## monoclinic Co2As2O7 [P2_1/c, #14]
r2SCAN+U results
maximum local moment m_max: 2.64 μ_B
net magnetization: 0.00 T
ferromagnetic stabilization energy relative to the lowest competing magnetic order: -6 meV per magnetic atom

## TaSiAs [P4/nmm]
r2SCAN+rVV10 results
volume per atom: 16.0 Å^3/atom
observed: volume 16.03 Å³/atom (diffraction)

## TiBe16Si15As32 [I-4]
r2SCANh results
computed energy band gap: 1.59 eV

## orthorhombic Gd2SnO5 [Pnma, #62]
DFT-r2SCAN results
E_f: -3.01 eV per atom

## orthorhombic BaGe [Cmcm, #63]
r2SCAN+rVV10 results
density: 5.38 g/cm³
E_hull (compound itself excluded from the hull): -34 meV/atom
cohesive energy Ec: 3.89 eV per atom
density of states at the Fermi energy: 0.24 per eV per atom

## orthorhombic Hf3SiC [Cmcm, #63]
DFT-r2SCAN results
net magnetic moment μ: 0.00 Bohr magnetons per atom

## orthorhombic BaUSi2O8 [Cmcm, #63], (010) face
r2SCAN+rVV10 results
EA (semi-local DFT): 4.06 eV
semilocal ionization energy: 6.79 eV

## PtAs [P63/mmc]
DFT-r2SCAN results
density: 12.61 g/cm³
E_hull (compound itself excluded from the hull): 192 meV/atom
cohesive energy Ec: 4.53 eV per atom
density of states at the Fermi energy: 0.48 per eV per atom

## hexagonal La3IrCu5 [P-6m2, #187], (10-12) face
DFT-r2SCAN results
surface energy per unit area: 1.13 J/m²

## monoclinic Pd5Sn7 [C2, #5]
DFT-r2SCAN results
density: 8.83 g/cm³
E_hull (compound itself excluded from the hull): 43 meV/atom
cohesive energy Ec: 3.99 eV per atom
density of states at the Fermi energy: 0.33 per eV per atom

## rhombohedral Ca3PbSe4 [R-3m, #166]
DFT-HSE06 results
net magnetic moment μ: 0.00 Bohr magnetons per atom

## orthorhombic ScCd2 [Cmcm, #63]
DFT-r2SCAN results
surface energy γ of the lowest-energy face in its most stable termination: 0.76 J/m²

## CuSnAsTe [R3m]
r2SCAN+rVV10 results
E_f: -0.12 eV per atom

## In2TeSe2 [I41md]
r2SCAN+rVV10 results
volume per atom: 33.9 Å^3/atom

## monoclinic TeSO4 [Cc, #9]
r2SCAN+rVV10 results
E_f: -1.12 eV per atom

## orthorhombic RbAgO2 [Cmcm, #63]
DFT-r2SCAN results
E_f: -0.76 eV per atom

## Tl8PbSnTe6 [I4/m]
DFT-HSE06 results
computed minimum vertical gap between the valence and conduction bands: 0.31 eV
bandgap calculated with spin–orbit coupling (SOC): 0.00 eV

## orthorhombic LiCdBi [Pnma, #62], spin-paired calculation
r2SCAN+rVV10 results
computed energy band gap: 0.00 eV

## orthorhombic Sc2Ir3Si4 [Cmce, #64]
DFT-PBEsol results
volume per atom: 15.0 Å^3/atom

## orthorhombic Cu2ZnSiS4 [Pmn2_1, #31]
DFT-HSE06 results
computed energy band gap: 2.68 eV
observed: band gap 3.25 eV (orthorhombic, wurtzite-derived)

## monoclinic Ga2Al4O9 [C2/m, #12]
DFT-r2SCAN results
volume per atom: 9.7 Å^3/atom

## trigonal BiMn2O6 [P-31m, #162]
DFT-r2SCAN results
net magnetic moment μ: 0.00 Bohr magnetons per atom

## orthorhombic AgAlTeSe [I2_12_12_1, #24]
G0W0 with spin-orbit coupling results
computed energy band gap: 2.22 eV

## rhombohedral Rb3Ag3Bi2 [R-3m, #166]
r2SCAN+rVV10 results
density: 6.13 g/cm³
E_hull (compound itself excluded from the hull): 9 meV/atom
cohesive energy Ec: 2.44 eV per atom